DFT results

vdW-DF-cx gives Li$_{2}$FeBr$_{5}$ (space group No. 8) a max. atomic spin moment m$_{s}$ of 3.727 μ_B.
PBEsol+U predicts that MnZn$_{2}$WO$_{6}$ (space group No. 1) (spins 120° spiral) has a max. atomic spin moment m$_{s}$ of 4.046 μ_B and an energy difference ΔE with respect to the FM-initialised solution of -9.540 meV per Mn atom.
MGGAC predicts that CrTeBr (space group R3m) has a max. atomic spin moment m$_{s}$ of 3.351 μ_B.
DFT-PBEsol predicts that VIn3O6 (space group R3) (spins alternating (10-10) planes) has a max. atomic spin moment m$_{s}$ of 1.658 μ_B and an energy relative to the solution obtained from ferromagnetic initial spins of 39.27 meV per V atom.
DFT-HSE06 gives PdCrSe4 (space group P2/m) (spins alternating (001) planes) a max. atomic spin moment m$_{s}$ of 3.062 μ_B.
DFT (LDA) gives C$_{4}$H$_{12}$Br$_{4}$CuN$_{2}$ (space group No. 15) (at 3 GPa) a max. atomic spin moment m$_{s}$ of 0.401 μ_B.
r²SCAN+rVV10+SOC predicts that C$_{10}$H$_{22}$MnN$_{4}$O$_{16}$P$_{4}$ (space group No. 2) has a max. atomic spin moment m$_{s}$ of 4.583 μ_B and a maximum absolute site-resolved orbital moment m$_{orb}$ of 0.001 μ_B.
LDA+U predicts that Ca$_{2}$VO$_{4}$ (space group No. 55) (spins ferromagnetic) has a max. atomic spin moment m$_{s}$ of 0.880 μ_B.
SOGGA predicts that double perovskite Ba$_{2}$LuRuO$_{6}$ (started as P-1) (remark: not the ground state; doubtful: differences from other cells or methods may come from unequal k-meshes, smearings or other settings) has a max. atomic spin moment m$_{s}$ of 1.828 μ_B. Measurements on it find an ordered moment of 2.06 μB (for Ru, by neutron diffraction).
revTPSS gives Cs$_{2}$LiCrH$_{6}$ (space group No. 164) (spins alternating (10-11) planes) a max. atomic spin moment m$_{s}$ of 2.932 μ_B.
DFT-r2SCAN predicts that CdMoF6 (space group R-3) (-0.8% biaxial strain in the (0001) plane) has a max. atomic spin moment m$_{s}$ of 1.281 μ_B.
LDA+U predicts that LiCrO$_{2}$ (space group No. 12) (+1.5% biaxial strain in the (001) plane) has a max. atomic spin moment m$_{s}$ of 2.795 μ_B. As measured, unstrained LiCrO2 (R-3m) has an ordered moment of 2.68 μB (for Cr, give or take 0.13).
DFT-r2SCAN predicts that MgV$_{5}$O$_{12}$ (space group No. 5) (+2% uniaxial strain along [100], other dimensions held) has a max. atomic spin moment m$_{s}$ of 1.776 μ_B, a strain energy per atom of 2.001 meV atom⁻¹ and a stress along the uniaxial loading direction (positive for tension) of 2.379 GPa.
mBJ predicts that BeMnO$_{2}$ (space group No. 122) (on the lattice of BeCdO2) has a max. atomic spin moment m$_{s}$ of 4.478 μ_B.
DFT-HSE06 gives CrSCl (space group P3m1) (at 2 GPa) a max. atomic spin moment m$_{s}$ of 2.830 μ_B.
DFT-r2SCAN predicts that Cu$_{3}$SF$_{8}$ (space group No. 21) has a max. atomic spin moment m$_{s}$ of 0.360 μ_B.
M11 predicts that CsCrSO$_{6}$ (space group No. 149) (spins up-up-down) has a max. atomic spin moment m$_{s}$ of 1.184 μ_B.
EV93 gives Sr2MnGe2OS6 (space group P-421m) (spins ferromagnetic) a max. atomic spin moment m$_{s}$ of 4.292 μ_B.
DFT-HSE06 gives Mg$_{5}$CoS$_{6}$ (space group No. 12) a max. atomic spin moment m$_{s}$ of 2.617 μ_B.
M06-SX gives BaIrPtO6 (space group P312) (+0.5% biaxial strain in the (0001) plane) a max. atomic spin moment m$_{s}$ of 1.607 μ_B.
DFT-HSE06 predicts that SmHO$_{2}$ (space group No. 11) has a max. atomic spin moment m$_{s}$ of 4.888 μ_B.
DFT-HSE06 gives Ca$_{2}$CoCuN$_{2}$ (space group No. 47) a max. atomic spin moment m$_{s}$ of 1.731 μ_B.
LMBJ gives Ca$_{2}$MnO$_{3}$ (space group No. 71) a max. atomic spin moment m$_{s}$ of 4.512 μ_B.
DFT-HSE06 predicts that CuCoRhF6 (space group P312) (spins 120° spiral) has a max. atomic spin moment m$_{s}$ of 2.771 μ_B and a total energy relative to the calculation initialised with parallel magnetic moments of -0.389 meV per Co atom.
DFT-HSE06 predicts that LaMnO$_{3}$ (space group No. 74) has a max. atomic spin moment m$_{s}$ of 3.890 μ_B. When LaMnO3 (orthorhombic, Pnma) is measured, the ordered moment is 3.7 μB (for Mn, 4.2 K).
DFT-r2SCAN predicts that Rb$_{2}$CoF$_{6}$ (space group No. 225) (-3.6% uniaxial strain along [001]) has a max. atomic spin moment m$_{s}$ of 3.464 μ_B, a strain energy per atom of 1.427 meV atom⁻¹ and a stress along the uniaxial loading direction (positive for tension) of -0.734 GPa.
DFT (LDA) gives Tl$_{2}$MnSnTe$_{4}$ (space group No. 121) a max. atomic spin moment m$_{s}$ of 4.643 μ_B.
rev-vdW-DF2 gives MnSe (space group No. 164) (+2% biaxial strain in the (0001) plane, other dimensions held) a max. atomic spin moment m$_{s}$ of 3.756 μ_B, a median optical transition energy E$_{med}$ of 3.109 eV, a strain energy per atom of 4.250 meV atom⁻¹ and an average in-plane stress (tensile positive) of 1.550 GPa.
DFT (LDA) predicts that BaSrZrMnO6 (space group F-43m) (spins up-up-down) has a max. atomic spin moment m$_{s}$ of 2.308 μ_B and an energy difference ΔE with respect to the FM-initialised solution of -40.18 meV per Mn atom.
r²SCAN+SOC gives RbCeS$_{2}$ (space group No. 166) a max. atomic spin moment m$_{s}$ of 0.975 μ_B and a maximum absolute site-resolved orbital moment m$_{orb}$ of 0.191 μ_B.
TASK gives Li2MnCl4 (space group I-4) a max. atomic spin moment m$_{s}$ of 4.519 μ_B.
DFT-PBE gives Y4Fe3Bi8 (space group P-4m2) a max. atomic spin moment m$_{s}$ of 2.000 μ_B.